{"compound": "CaLaCuSSe2", "space_group": "Cmcm", "system": "neutral sulfur vacancy, 36-atom simulation cell", "method": "DFT (PBEsol)", "computed largest Eg near the Fermi energy [eV]": 0.550, "computed gap between the highest occupied and lowest unoccupied levels [eV]": 0.104}
{"compound": "Ba2MgTeO6", "space_group": "Fm-3m", "method": "hybrid DFT (HSE06)", "computed largest Eg near the Fermi energy [eV]": 3.936, "computed gap between the highest occupied and lowest unoccupied levels [eV]": 3.936}
{"compound": "InS", "space_group": "Pnnm", "system": "antimony on the indium site, 1 in every 16 substituted", "method": "r2SCANh+SOC", "computed largest Eg near the Fermi energy [eV]": 0.889, "computed gap between the highest occupied and lowest unoccupied levels [eV]": 0.889, "observed": "undoped InS (Pnnm): band gap = 1.9 eV (single crystal, 300 K, optical measurements)"}
{"compound": "MgCd4Te5", "space_group": "R3m", "system": "selenium on the tellurium site (site 5 of 5), 1 in every 20 substituted", "method": "HISS", "computed largest Eg near the Fermi energy [eV]": 2.017, "computed gap between the highest occupied and lowest unoccupied levels [eV]": 2.017}
{"compound": "rutile SnO2", "space_group": "P42/mnm", "system": "Se substituting for O, 1 in 16", "method": "hybrid DFT (HSE06)", "computed largest Eg near the Fermi energy [eV]": 1.544, "computed gap between the highest occupied and lowest unoccupied levels [eV]": 1.544, "observed": "undoped SnO2 (rutile, P42/mnm): band gap = 3.59 eV"}
{"compound": "LiGaSi2O6", "space_group": "C2/c", "system": "Sb substituting for Si, 1 in 8", "method": "HSEsol", "computed largest Eg near the Fermi energy [eV]": 2.252, "computed gap between the highest occupied and lowest unoccupied levels [eV]": 1.720, "M_tot per cell [μ_B]": 1, "largest atomic spin magnetic moment [μ_B]": 0.238}
{"compound": "M'-LuTaO4", "space_group": "P2/c", "method": "HISS", "computed largest Eg near the Fermi energy [eV]": 6.523, "computed gap between the highest occupied and lowest unoccupied levels [eV]": 6.523}
{"compound": "Li4CuBr5", "space_group": "R3m", "method": "HSE03", "computed largest Eg near the Fermi energy [eV]": 3.101, "computed gap between the highest occupied and lowest unoccupied levels [eV]": 3.101}